Formula & Space group & System & Theory & Result & lab value \\
\hline
orthorhombic Li$_{5}$AsO & Pnma, orthorhombic & - & r²SCAN+rVV10 & K$_{0}$ 46 GPa & - \\
rhombohedral LiMgHf$_{2}$Ir$_{2}$AlSn & R3m, rhombohedral & - & r²SCANh & atomic volume 16 Å3/atom & - \\
Ho3Hf5Os8 & Pm-3m & - & r²SCAN & heat of formation -0.5 eV/atom & - \\
V3Te2Se & Cmcm & - & r²SCAN+rVV10 & maximum local magnetic moment 2.51 Bohr magnetons; J$_{s}$ 0.00 T; energy of the lowest non-ferromagnetic order relative to the ferromagnetic state -145 meV per magnetic atom & - \\
orthorhombic Ru$_{3}$B$_{4}$ & Immm, orthorhombic & - & r²SCAN & heat of formation -0.1 eV/atom & - \\
cubic Nb$_{12}$Mn$_{3}$Ru & Pm$\bar{3}$m, cubic & - & r²SCAN & calculated VBM–CBM gap 0.0 eV & - \\
orthorhombic Sb$_{2}$Se$_{2}$S & Pnma, orthorhombic & - & HSE06 & calculated VBM–CBM gap 1.5 eV & Sb2Se2S (alloy, Pnma): band gap = 1.25 eV (nanostructure, optical absorption) \\
tetragonal BaVSe$_{4}$ & P4/nbm, tetragonal & - & r²SCAN & volumetric mass density 4.22 g/cc; signed distance to the hull of all other phases (positive above) 138 meV atom⁻¹; E$_{coh}$ 3.91 eV/atom; total DOS at the Fermi energy 0.54 per eV per atom & - \\
tetragonal CoPd$_{5}$ZnS$_{2}$ & I$\bar{4}$m2, tetragonal & double counting: fixed, bands: pbesol, kelvin: 600 & PBEsol+DMFT at 600 K with a fixed double counting, paramagnetic & DMFT bandgap E$_{g}$ in the PM phase 0.0 eV; correlation-induced mass enhancement calculated with DMFT 1.43; Sommerfeld constant per formula unit calculated within DMFT 22.3 mJ/(mol K²); largest long-time local moment (z component, paramagnetic DMFT) 0.69 Bohr magnetons; maximum root-mean-square z component of the instantaneous local moment in DMFT 1.65 Bohr magnetons & - \\
hexagonal Ga$_{5}$C & P$\bar{6}$m2, hexagonal & - & r²SCAN & atomic volume 17 Å3/atom & - \\
triclinic V$_{4}$MnNiIrSn & P1, triclinic & - & r²SCAN & heat of formation -0.3 eV/atom & - \\
orthorhombic VB$_{2}$O$_{4}$ & Pccn, orthorhombic & - & r²SCAN+DMFT at 600 K & minimum of the magnetic-ion character at the VBM and at the CBM (DMFT, 0 if gapless or if the gap is set by a wide band) 91 % & - \\
hexagonal Zn$_{2}$Ti$_{3}$O$_{8}$ & P6$_{3}$mc, hexagonal & - & r²SCAN & high-frequency dielectric constant ε$_{∞}$ (r2SCAN) 5.25 & - \\
hexagonal CuAg$_{2}$P & P6$_{3}$cm, hexagonal & - & r²SCAN+rVV10 & atomic volume 16 Å3/atom & - \\
TiGa3Si2 & Pmma & - & r²SCAN & volumetric mass density 5.08 g/cc; signed distance to the hull of all other phases (positive above) 44 meV atom⁻¹; E$_{coh}$ 3.99 eV/atom; total DOS at the Fermi energy 0.26 per eV per atom & - \\
Sc7Nb2B6O6 & P-3m1 & - & r²SCAN & volumetric mass density 5.06 g/cc; signed distance to the hull of all other phases (positive above) 85 meV atom⁻¹; E$_{coh}$ 6.71 eV/atom; total DOS at the Fermi energy 0.33 per eV per atom & - \\
trigonal HfFeZn$_{2}$ & P3m1, trigonal & - & r²SCAN & volumetric mass density 10.07 g/cc; signed distance to the hull of all other phases (positive above) 63 meV atom⁻¹; E$_{coh}$ 3.66 eV/atom; total DOS at the Fermi energy 0.52 per eV per atom & - \\
trigonal V$_{2}$OF$_{2}$ & P$\bar{3}$m1, trigonal & - & r²SCAN+rVV10 & volumetric mass density 4.73 g/cc; signed distance to the hull of all other phases (positive above) 74 meV atom⁻¹; E$_{coh}$ 5.58 eV/atom & - \\
triclinic SnOS & P$\bar{1}$, triclinic & - & r²SCAN+rVV10 & calculated lowest direct bandgap 1.54 eV & - \\
MnFeF6 & C2/c & - & HSE06 & mean altermagnetic spin-splitting energy calculated with the HSE06 hybrid functional 0.110 eV & - \\
hexagonal lithium borocarbide (LiBC) & P6$_{3}$/mmc, hexagonal & - & r²SCAN & magnetic moment per atom 0.0 Bohr magnetons per atom & - \\
orthorhombic ZrTiO$_{3}$ & Ibca, orthorhombic & - & r²SCAN+U & maximum local magnetic moment 1.28 Bohr magnetons; J$_{s}$ 0.00 T; energy of the lowest non-ferromagnetic order relative to the ferromagnetic state -14 meV per magnetic atom & - \\
tetragonal Sr$_{2}$V$_{5}$O$_{9}$ & P4/mmm, tetragonal & - & r²SCAN & heat of formation -2.8 eV/atom & - \\
rhombohedral Zn$_{4}$MnO$_{5}$ & R3m, rhombohedral & - & r²SCAN+U & signed distance to the hull of all other phases (positive above) 16 meV atom⁻¹ & - \\